Simulation summary

Crystal  Space group  Case  Functional  Remark  Result  experiment
trigonal C2 Hf1 Si1  P3m1  -  r²SCAN  without LO-TO splitting  ω_max(Γ) 869 cm^-1  -
tetragonal Bi1 Cu1 F6 Na2  P4/mmm  -  PBEsol  -  average volume per atom 17 A^3/atom  -
rhombohedral ordered PtGe0.25Si0.75  R3m  -  PET-OMat-S (machine-learned potential)  -  average volume per atom 16 A^3/atom  -
hexagonal close-packed Ru  -  -  r²SCAN  -  a-axis lattice constant 2.709 angstrom; c-axis lattice parameter 4.264 angstrom; ρ 12.39 g/cm3; mean nearest-neighbor separation 2.644 angstrom; shortest bond length from Ru to its first coordination sphere 2.644 angstrom; longest center-to-vertex distance in the Ru coordination polyhedron 2.709 angstrom  a = 2.706, c = 4.28 Å (powder, 293 K, X-ray diffraction), density 12.2 g/cm³ (hcp, 293 K)
orthorhombic Li1 Na1 O6 Ta2  Cmmm  -  PBEsol  -  ρ 6.972 g/cm3; mean nearest-neighbor separation 2.068 angstrom; a-axis lattice constant 7.659 angstrom; lattice parameter b 7.695 angstrom; c-axis lattice parameter 3.942 angstrom; mean bond length between the Na site and its 12 nearest neighbours 2.758 angstrom  -
trigonal ordered Mg0.5Zn0.5O  P3m1  (0001)-plane biaxial strain: +1.5%  PBEsol  -  lowest ω_opt(Γ) (< 0 if imaginary) 134.7 cm^-1; direction-averaged optical dielectric constant 3.848; orientationally averaged refractive index in the long-wavelength limit 1.962  -
orthorhombic ordered Si0.5Ge0.5  Ama2  +1% axial strain in the [010] direction  Tersoff (force field)  -  average volume per atom 21 A^3/atom  -
cubic ZrO2  -  -  PBE  -  hole eff. mass (directional harmonic avg.) 0.711 mₑ  -
orthorhombic BiNiO3  Pnma  +1% biaxial strain in the (001) plane  LDA  -  a-axis lattice constant 5.482 angstrom; lattice parameter b 7.525 angstrom; c-axis lattice parameter 5.220 angstrom; ρ 9.738 g/cm3; mean nearest-neighbor separation 2.007 angstrom; shortest bond length from Bi to its first coordination sphere 2.298 angstrom  -
B1 CsCl  -  -  PBEsol  -  static k value 6  CsCl (Pm-3m): static permittivity 7.2 (table mostly at 300 K)
Cs2MnF4  I4/mmm  at 2 GPa  PBEsol  -  average volume per atom 18 A^3/atom  -
orthorhombic As1 Ga1 In3 P3  Pmm2  -  PBE+D3(BJ)  -  calculated VBM–CBM gap 0.4 eV  -
rhombohedral Cr1 F12 Ir1 K6  R-3m  at p = 4 GPa  PBE  -  largest local magnetic moment (spin contribution) 2.795 Bohr magnetons  -
wurtzite GaN  P63mc  (11-20)-plane biaxial strain: +3%  LDA  -  calculated VBM–CBM gap 1.2 eV  unstrained GaN (wurtzite, P63mc): band gap 3.5 eV (300 K)
trigonal C2 Na2 Pd1  P-3m1  (0001)-plane biaxial strain: +2%  PBEsol  doubtful  hole eff. mass (directional harmonic avg.) 0.729 mₑ  -
monoclinic Cd1 Hg1 Te4 Zn2  Cm  -  PBE+D3(BJ)  -  hole eff. mass (directional harmonic avg.) 0.117 mₑ  -
IrPtCo2Cu2  P3m1  +1.5% uniaxial strain along [0001]  PBEsol  -  average volume per atom 13 A^3/atom  -
AlF3  Pm-3m  +2% biaxial strain in the (001) plane  r²SCAN+D3(BJ)  -  average volume per atom 12 A^3/atom  unstrained AlF3 (R-3c): volume 10.90 Å³/atom (diffraction)
trigonal Ba2 I1 Sb1  P3m1  -  PBE  -  average volume per atom 53 A^3/atom  -
tetragonal Ba3 Hf1 O9 Ti2  P4mm  -  PBE  -  hole eff. mass (directional harmonic avg.) 1.206 mₑ  -
gamma-Ca2SiO4  Pnma  +2% biaxial strain in the (100) plane, other dimensions held  rigid-ion Morse (force field)  -  E_strained − E_unstrained 7.861 meV/atom; mean biaxial stress (tension positive) 4.310 GPa  -
Mg5Se4Te  I-4m2  -  PBEsol  -  Debye temperature (elastic) 225.7 K  -
W2MoSnS8  P-6m2  -  LDA  doubtful: it includes the strain energy of another functional's geometry  E_f -0.8 eV per atom  -
trigonal As1 I1 Mg1 Zn1  P3m1  -  PBE+D3(BJ)  -  E_f -0.5 eV per atom  -